Crystal & Space group & System & experiment & Theory & Remark & Result \\
\hline
Fe$_3$CoB$_4$ & #44 & - & - & revPBE & doubtful: it includes the strain energy of another functional's geometry & E$_{form}$ -0.35 eV atom⁻¹ \\
BaSrFeBiO$_6$ & #216 & - & - & DFT-PBEsol & not the ground state & largest on-site spin moment 2.306 Bohr magnetons \\
MnBiVO$_5$ & #2 & - & - & PBE+U & - & volume 15.0 Å3/atom \\
Zn2SeTe & Pm & -2.25% biaxial strain in the (001) plane & unstrained ZnSe0.5Te0.5 (alloy, F-43m): band gap 2.12 eV & HSE06@PBE & - & calculated band gap 1.89 eV \\
W10GeSi5 & Fmm2 & +3.6% uniaxial strain along [010], other dimensions held & - & PET-MAD-S 1.6 (machine-learned potential) & - & strain energy 22.36 meV/atom; stress along the uniaxial loading direction (positive for tension) 13.32 GPa \\
Ga$_2$AlSb$_3$ & #156 & - & - & DFT-PBEsol & - & bulk modulus 53 GPa \\
MnZnO$_2$ & #156 & +1.6% axial strain in the [1-100] direction & - & rigid-ion Morse (force field) & not the ground state & strain energy 0.740 meV/atom; stress along the uniaxial loading direction (positive for tension) 1.168 GPa \\
In$_2$GeHfO$_7$ & #8 & - & - & DFT-r2SCAN & - & calculated band gap 2.96 eV \\
Mo$_5$B$_6$ & #65 & ε$_{biax}$ = +3% in the (001) plane, all other strains zero & - & MACE-MPA-0 (machine-learned potential) & - & strain energy 42.98 meV/atom; mean biaxial stress (tension positive) 21.12 GPa \\
TiV$_2$NbO$_8$ & #65 & - & - & DFT-r2SCAN & - & E$_{form}$ -2.88 eV atom⁻¹ \\
Rb$_2$NaBiCl$_6$ & #123 & ε$_{biax}$ = +2% in the (001) plane, all other strains zero & - & DFT-PBE & - & mean NN distance 2.881 Å; smallest first-neighbour distance of chlorine 2.667 Å; longest Cl–neighbour distance in the first coordination sphere 2.786 Å \\
Ge$_2$Ga$_2$Te$_5$ & #8 & - & - & revPBE & - & DOS within ~0.2 eV of E$_F$ 0.302 states/eV per atom \\
In6Se7 & P21/m & -0.75% biaxial strain in the (100) plane & - & PET-MAD-S 1.6 (machine-learned potential) & - & strain energy 0.619 meV/atom; mean biaxial stress (tension positive) -0.512 GPa \\
ordered ZrNCl$_{0.5}$Br$_{0.5}$ & - & 2D sheet & - & HSE06@PBE & - & calculated direct band gap 3.340 eV \\
rocksalt aluminum nitride & - & - & bulk modulus 295 GPa (powder, diamond anvil cell equation of state) & PW91 & - & bulk modulus 253 GPa \\
LuPrSn$_6$ & #123 & (001) biaxial strain, ε = +0.8% & - & DFT-PBE & - & relative change in the (001) interplanar spacing -1.029 % \\
Al$_2$PBr & - & 2D sheet & - & DFT-PBEsol & - & mean NN distance 2.466 Å; thickness between the outermost atoms 8.745 Å; a 3.506 Å; b-axis lattice constant 4.953 Å; average first-shell bond length around the Al site 2.496 Å \\
Ta3NbTi2C6 & Pm & - & - & DFT-PBE & - & a 5.429 Å; b-axis lattice constant 3.141 Å; length of lattice vector c 7.681 Å; calculated density 10.19 g/cm3; mean NN distance 2.196 Å; conventional unit cell angle β 90.01 degrees \\
ordered Ge$_{0.75}$Si$_{0.25}$ & #187 & +2% axial strain in the [0001] direction & - & Tersoff (force field) & without LO-TO splitting & highest phonon wavenumber at q = 0 (without LO–TO splitting) 479 cm⁻¹ \\
LiRh$_2$As & #225 & at 12 gigapascals & - & DFT-r2SCAN & - & volume 12.2 Å3/atom \\
NbNiAl$_2$ & #119 & shear strain of +4.5% between the [110] and [001] directions & - & DFT-PBEsol & - & mean NN distance 2.658 Å; smallest first-neighbour distance of nickel 2.660 Å; longest Ni–neighbour distance in the first coordination sphere 2.824 Å \\
TaNbC & P-3m1 & -0.75% biaxial strain in the (11-20) plane & - & DFT (LDA) & - & strain energy 2.229 meV/atom; mean biaxial stress (tension positive) -3.990 GPa \\
Ta$_5$C$_6$ & #193 & using the Ta$_5$N$_6$ cell parameters & - & DFT-PBEsol & - & DOS within ~0.4 eV of E$_F$ 0.353 states/eV per atom \\
AgCd$_2$GaO$_4$ & #10 & - & - & DFT-PBEsol & - & a 5.636 Å; b-axis lattice constant 3.084 Å; length of lattice vector c 5.693 Å; calculated density 7.871 g/cm3; mean NN distance 2.145 Å; conventional unit cell angle β 96.05 degrees \\